* tetragonal barium vanadium ruthenium oxide (Ba<sub>2</sub>VRuO<sub>6</sub>) in P4/mmm: PBEsol (remark: doubtful) spin polarisation near the Fermi level 7.67 %
* MnPtSb in P4/nmm: SCAN spin polarisation near the Fermi level -0.55 %, largest spin moment on one atom 3.972 μB [measured: MnPtSb (F-43m): ordered moment 4.02 μB (for Mn, XMCD sum rules)]
* FeBr2, sheet, on the lattice of CuBr2: PBE spin polarisation near the Fermi level -98.75 %, largest spin moment on one atom 3.444 μB
* hcp Ni in P63/mmc: PBE spin polarisation near the Fermi level -85.37 %, largest spin moment on one atom 0.659 μB [measured: Ni (Fm-3m): ordered moment 0.62 μB (for Ni, neutron scattering)]
* hexagonal Sr<sub>2</sub>Co<sub>5</sub>Cd<sub>5</sub> intermetallic in P-6m2: PBE spin polarisation near the Fermi level -57.74 %, largest spin moment on one atom 1.714 μB
* Cu2CdSnO4 in P-3m1: PBEsol spin polarisation near the Fermi level -35.21 %, largest spin moment on one atom 0.176 μB
* tin tungsten chromium sulfide (Sn<sub>2</sub>WCrS<sub>8</sub>), ultrathin sheet, biaxially strained in plane by +4.5%: PBEsol spin polarisation near the Fermi level 0.76 %, largest spin moment on one atom 1.251 μB, energy relative to the unstrained cell 21.24 meV/atom, mean in-plane stress, positive in tension 2.476 N/m
* Ti3Co3Ge2Si in P-62m, +1% biaxial strain in the (0001) plane: PBE spin polarisation near the Fermi level 11.77 %, largest spin moment on one atom 0.308 μB, energy relative to the unstrained cell 1.135 meV/atom, mean in-plane stress, positive in tension 1.696 GPa
* cubic MnFePt<sub>6</sub> intermetallic in Fm-3m: PBEsol (remark: not the ground state; doubtful) spin polarisation near the Fermi level -7.54 %
* cubic Ru<sub>5</sub>Rh<sub>3</sub> intermetallic in Im-3m: PBEsol spin polarisation near the Fermi level -5.59 %, largest spin moment on one atom 0.489 μB
* brucite-type H<sub>2</sub>CoO<sub>2</sub>: LDA spin polarisation near the Fermi level -99.94 %, largest spin moment on one atom 2.552 μB
* hexagonal V<sub>2</sub>STe<sub>2</sub> in P-6m2, +1.8% shear deformation between [1-100] and [11-20]: PBEsol spin polarisation near the Fermi level -51.26 %, largest spin moment on one atom 1.062 μB, energy relative to the unstrained cell 0.331 meV/atom, shear stress 0.307 GPa
* tetragonal barium manganese molybdenum selenide (Ba<sub>2</sub>MnMoSe<sub>6</sub>) in I4/m: LDA (remark: not the ground state; doubtful) spin polarisation near the Fermi level -46.39 %, largest spin moment on one atom 3.213 μB
* Os3Si in Fm-3m, on the lattice of Mo3Si: PBE (remark: doubtful) spin polarisation near the Fermi level 2.57 %, largest spin moment on one atom 0.098 μB
* CaCu5-type LaNi5 in P6/mmm, at 4 GPa: WC (remark: doubtful: the smearing may have much effect on the result) spin polarisation near the Fermi level -3.13 %, largest spin moment on one atom 0.096 μB
* hexagonal PrZn<sub>5</sub> intermetallic in P6/mmm: r2SCAN spin polarisation near the Fermi level 48.32 %, largest spin moment on one atom 2.026 μB
* LaVO3 in Pm-3m: SCAN (remark: doubtful) spin polarisation near the Fermi level 99.99 %, largest spin moment on one atom 1.731 μB [measured: LaVO3 (distorted perovskite, Pnma): ordered moment 1.3 μB (for V, neutron scattering)]
* monoclinic palladium cobalt nickel silicide (Pd<sub>3</sub>Co<sub>2</sub>NiSi<sub>3</sub>) in Pm: LDA (remark: doubtful: the run may have ended in a false, metastable or unconverged electronic or spin state) spin polarisation near the Fermi level -3.90 %, largest spin moment on one atom 0.093 μB
* tetragonal RuCaO<sub>2</sub>Se in P4/mmm, P = 10 GPa: r2SCAN (remark: doubtful) spin polarisation near the Fermi level 31.56 %, largest spin moment on one atom 0.584 μB
* hexagonal cerium iridium boride (CeIr<sub>3</sub>B<sub>2</sub>) in P6/mmm: PBEsol spin polarisation near the Fermi level 42.11 %, largest spin moment on one atom 0.455 μB
* SrCaRu2O6 in P4/mmm, at 8 GPa: r2SCAN spin polarisation near the Fermi level -78.04 %
* trigonal chromium manganese phosphide (Cr<sub>2</sub>MnP<sub>3</sub>) in P-3m1, in the Cr<sub>2</sub>MnAs<sub>3</sub> lattice: PBEsol spin polarisation near the Fermi level 15.18 %, largest spin moment on one atom 2.603 μB
* hafnium molybdenum zirconium telluride (HfMoZr<sub>2</sub>Te<sub>8</sub>), ultrathin sheet: AM05 spin polarisation near the Fermi level 21.95 %, largest spin moment on one atom 0.587 μB
* CrCoBr4 in Cmmm, at 6 GPa: PBEsol spin polarisation near the Fermi level 99.57 %, largest spin moment on one atom 2.858 μB